Calculated properties

r²SCAN gives GaBN2 in P3m1 a lattice constant a of 2.887 Å, a c-axis lattice parameter of 4.786 Å, a volumetric mass density of 5.219 g cm⁻³ and a mean nearest-neighbour distance of 1.653 Å.
GGA-PBE predicts that β-Ga2O3 in C2/m (uniaxial strain ∥ [010]: +1%) has a longest O bond length in the first coordination shell of 2.125 Å and an average transverse strain of -0.273 %.
HSE predicts that ZrSSe in P3m1 has a theoretical VBM–CBM gap of 1.1 eV. In the lab, ZrSSe (P-3m1) shows a band gap of 1.46 eV (single crystal, n-type, approximate).
rSCAN predicts that cubic Laves phase NaAu2 (external pressure of 2.5 GPa) has a theoretical VBM–CBM gap of 0.0 eV.
GGA-PBE predicts that FeCoNi2 in Pmm2 (-2% equibiaxial strain in (001)) has a total magnetic moment per atom of 1.4 μB per atom.
GGA-PBE predicts that YSc6InN8 in Cmmm (+4.5% biaxial strain in the (001) plane) has a theoretical smallest valence-to-conduction band gap at the same k-point of 0.310 eV.
GGA-PBE gives VNbO4 in Cmmm (-1% equibiaxial strain in (100)) an electronic DOS in a window of about ±0.2 eV centered on the Fermi energy of 0.535 states/eV per atom, an electron spin polarization in an energy window around EF of 82.92 %, a highest spin magnetic moment among all atomic sites of 1.547 μ_B, an E(ε) − E(0) of 3.663 meV per atom and an average in-plane normal stress (+ tensile, − compressive) of -4.971 GPa.
GGA-PBEsol gives orthorhombic ZnSiN2 in Pna21 (uniaxial strain ∥ [010]: -1%) a longest N bond length in the first coordination shell of 1.754 Å and an average transverse strain of 0.258 %.
SevenNet-l3i5 (machine-learned potential) gives NaLaIrO4 in I4mm a cell volume per atom of 14 Å³/atom.
PBE+U predicts that ZrTiO4 in P-4m2 has a theoretical VBM–CBM gap of 2.8 eV. In experiments on ZrTiO4 (alloy, Pbcn), the band gap is 3.65 eV (diffuse reflectance at room temperature).
GGA-PBEsol gives AlInC3N6 in R3c (lattice fixed to that of InGaC3N6) a directionally averaged hole effective mass (harmonic mean) of 1.528 mₑ.
GW (G0W0 from PBE) predicts that YGaAlN3 in P3m1 has a theoretical smallest valence-to-conduction band gap at the same k-point of 2.381 eV.
GGA-PBEsol gives Cd3In2SnO8 in Cm (-0.8% equibiaxial strain in (010)) a theoretical VBM–CBM gap of 0.0 eV.
LDA (VWN) gives Na2LaYO4 in C2/m (uniaxial strain ∥ [100]: -1%) a conduction-band effective mass of 0.45 mₑ.
SevenNet-0 (machine-learned potential) gives GeSi2 in P-3m1 (-1% biaxial strain in the (0001) plane) an E(ε) − E(0) of 2.000 meV per atom and an average in-plane normal stress (+ tensile, − compressive) of -1.521 GPa.
HSE06@PBE predicts that Cs2AgYCl6 in Fm-3m (+2% equibiaxial strain in (001)) has a theoretical smallest valence-to-conduction band gap at the same k-point of 5.854 eV.
MACE-MPA-0 (machine-learned potential) predicts that HfGe2TaO8 in C222 has an incompressibility of 137 GPa.
MACE-MPA-0 (machine-learned potential) predicts that ordered Mg0.5Zn0.5O in P4mm has a formation energy from the elements of -2.1 eV atom⁻¹.
PBE+D3(BJ) predicts that SnZrS4 in P-3m1 has a softest optical mode frequency at q = 0 (negative if unstable) of 28.51 cm^-1.
rSCAN predicts that BaTl2 in P63/mmc (+1.5% equibiaxial strain in (0001)) (remark: doubtful) has an electronic DOS in a window of about ±0.2 eV centered on the Fermi energy of 0.144 states/eV per atom.
r²SCAN+rVV10 gives YGa2AlN4 in P2/m (lattice fixed to that of YSc2AlN4) a Voigt–Reuss–Hill shear modulus of 59.69 GPa, a Young's modulus E in the Hill approximation of 154.6 GPa, a Poisson's ratio from the Hill-averaged bulk and shear moduli of 0.295, a speed of sound (longitudinal, polycrystalline) of 6.058 km s⁻¹ and a S-wave velocity of the polycrystalline material of 3.267 km s⁻¹.
PET-MAD-S 1.6 (machine-learned potential) predicts that Sc2GaN3 in P63/mmc has an energy per atom referenced to the P3m1-ordered phase with 17% unlike pairs of -22.08 meV per atom.
DFT-LDA predicts that Fe3Co2Mn in P-3m1 (under biaxial strain of +2% in the (10-10) plane, other dimensions fixed) has a total magnetic moment per atom of 2.1 μB per atom.
GGA-PBE gives W2MoGe3Si3 in Cm (+0.75% uniaxial strain along [001]) an electronic DOS in a window of about ±0.2 eV centered on the Fermi energy of 0.151 states/eV per atom, an E(ε) − E(0) of 0.999 meV per atom and a uniaxial stress (tension positive) of 2.837 GPa.
r²SCAN gives Ba2YNbO6 in Fm-3m (under biaxial strain of +1.5% in the (001) plane, other dimensions fixed) (remark: doubtful) a conduction-band effective mass of 0.74 mₑ.
r²SCAN gives MnFeAs in P-62m an electronic DOS in a window of about ±0.2 eV centered on the Fermi energy of 0.369 states/eV per atom, an electron spin polarization in an energy window around EF of 39.44 % and a highest spin magnetic moment among all atomic sites of 3.489 μ_B. Measurements on MnFeAs (tetragonal, P4/nmm) find an ordered moment of 3.6 μB (for Mn, 290 K).
GW (G0W0 from PBE) predicts that BiSbTe3 in R3m has a theoretical VBM–CBM gap of 0.5 eV.
RPBE gives MgCu3O4 in P3m1 (remark: doubtful: it includes the strain energy of another functional's geometry) a formation energy from the elements of -0.8 eV atom⁻¹.
GGA-PBEsol predicts that TiTaAl2 in Pmmm has a formation energy from the elements of -0.3 eV atom⁻¹.
GGA-PBE predicts that ordered NbAs0.5P0.5 in Imm2 (-0.5% equibiaxial strain in (001)) has a longest As bond length in the first coordination shell of 2.626 Å and a strain perpendicular to the (001) plane of 0.489 %.
PBE+D3(BJ) predicts that SnPtS4 in P2/m (lattice fixed to that of TiPtS4) has a directionally averaged hole effective mass (harmonic mean) of 0.545 mₑ.
MACE-MPA-0 (machine-learned potential) predicts that CdZn3O4 in Pm has a formation energy from the elements of -1.4 eV atom⁻¹.